Computed values

With r2SCAN, we obtain for monoclinic Li8Ca5MgSi4N12 in P2/m a theoretical electronic band gap of 3.26 eV. With r2SCAN+rVV10, we obtain for monoclinic Hg2CdTeS2 in Cc a theoretical electronic band gap of 0.11 eV. With HSE06, we obtain for Mg9Ir2Te59O130 in P1 a theoretical electronic band gap of 2.70 eV. Calculations on monoclinic Ta3WSe8 in Cm with r2SCAN+rVV10 yield a theoretical electronic band gap of 0.00 eV. With HSE06, we obtain for rhombohedral Ca3Mg2As2Te2 in R-3m a theoretical electronic band gap of 2.00 eV. With HSE06, we obtain for Nd8PoO3(AsO4)7F in P1 (remark: 4f levels left out) a theoretical electronic band gap of 5.54 eV. With HSE06, we obtain for orthorhombic GaAlAs2 in Pna21 a theoretical electronic band gap of 1.92 eV. With r2SCAN, we obtain for orthorhombic Sc9Rh12Hg5 in Cmmm a theoretical electronic band gap of 0.00 eV. With r2SCAN, we obtain for hexagonal InNbW3Se8 in P63/mmc a theoretical electronic band gap of 1.12 eV. Calculations on orthorhombic PrNb3O9 in Pna21 with r2SCAN (remark: 4f levels left out) yield a theoretical electronic band gap of 2.67 eV. Calculations on orthorhombic Na2Ta2WS6 in Cmc21 with r2SCAN yield a theoretical electronic band gap of 1.15 eV. Calculations on cubic Ca15ZnO16 in F-43m with r2SCAN0 yield a theoretical electronic band gap of 6.59 eV. Calculations on trigonal Sr3AlZrTaO9 in P3m1 with HSE06 yield a theoretical electronic band gap of 4.86 eV. With HSE06, we obtain for monoclinic nickel phosphorus trisulfide in C2/m a theoretical electronic band gap of 2.94 eV. Measurements on NiPS3 (C2/m) find an optical gap of 1.8 eV (roughly, the onset of absorption above weak d–d peaks, between 10 and 400 K, by spectroscopic ellipsometry, on a single crystal). With r2SCAN, we obtain for BaBi4Ti4O15 in Cm a theoretical electronic band gap of 2.92 eV. In experiments on BaBi4Ti4O15 (phase not stated), the band gap is 3.3 eV (powder). Calculations on orthorhombic KTi6Ru6Al2Bi2 in Pmm2 with r2SCAN yield a theoretical electronic band gap of 0.00 eV.